Task: estimate the GGA-PBEsol result for the (11-20) delta-Pd2Al3 surface [P-3m1] (6.3 Å thick film) (remark: doubtful: the k-mesh, or the interpolation on it, may be too coarse).
Answer: electronic DOS in a window of about ±0.2 eV centered on the Fermi energy 0.474 states/eV per atom

Q: What does r2SCAN meta-GGA give for the (100) tetragonal RhPdAs surface [P4/nmm] (3.9 Å thick film)?
A: The mean nearest-neighbour (NN) spacing is 2.436 Å, the vertical distance between the film's topmost and bottommost nuclei is 1.944 Å and the min. internuclear distance is 2.404 Å.

Q: What does HSE06 hybrid DFT give for a (100) slab of K2CdGeSe4 (≈8-Å-thick layer, indices in the ordered crystal's lattice basis)?
A: The calculated Eg is 2.47 eV.

Task: estimate the PET-MAD-S 1.6 (machine-learned potential) result for a neutral xenon interstitial defect (Xe_{i}) in trigonal ordered Cd0.5Zn0.5S0.75Se0.25 [P3m1] (32-atom supercell, referenced to the pure elements).
Answer: ΔEf 5.33 eV

Task: estimate the DFT-LDA result for the (010) surface of Ca2N2I [C2/c] (4.1 Å film).
Answer: electronic DOS in a window of about ±0.2 eV centered on the Fermi energy 0.436 states/eV per atom

Q: What does HISS give for the (101) tetragonal Cr2CoB2 surface [P4/mbm] (6.5 Å thick film)?
A: The net magnetization is 1.36 Bohr magnetons per atom.

Task: estimate the r2SCAN meta-GGA result for the (101) tetragonal PtSn4 surface [P4/nbm] (8.5 Å thick film).
Answer: workfunction 4.23 eV
Experiment gives PtSn4 (orthorhombic PtSn4, Ccce) a work function of 4.7 eV (film, (010) face, photoemission secondary electron cut-off).

Q: What does r²SCAN+D3(BJ)-ATM give for the (010) surface of K2HOBr [P21/m] (6.3 Å film)?
A: The specific surface energy is 0.37 J/m2.

Q: What does HSE06+D3(BJ) give for NbVMo2Se6Te2 [Imm2]?
A: The net magnetization is 0.17 Bohr magnetons per atom.

Q: What does r2SCAN meta-GGA give for orthorhombic Li4CaSc3 [Cmmm]?
A: The formation energy from the elements is 0.21 eV atom⁻¹.

Q: What does SCAN+rVV10 give for a magnesium-for-silver substitution (MgAg) in stannite Ag2CdGeSe4 [I-42m] (sublattice concentration 1/8) (remark: doubtful: it includes the strain energy of another functional's geometry)?
A: The substitution energy is -1.78 eV.

Task: estimate the r²SCAN+SOC result for the (10-10) surface of In2AlPAs2 [P-3m1] (6.7 Å film) (remark: doubtful: it includes the strain energy of another functional's geometry).
Answer: specific surface energy 0.44 J/m2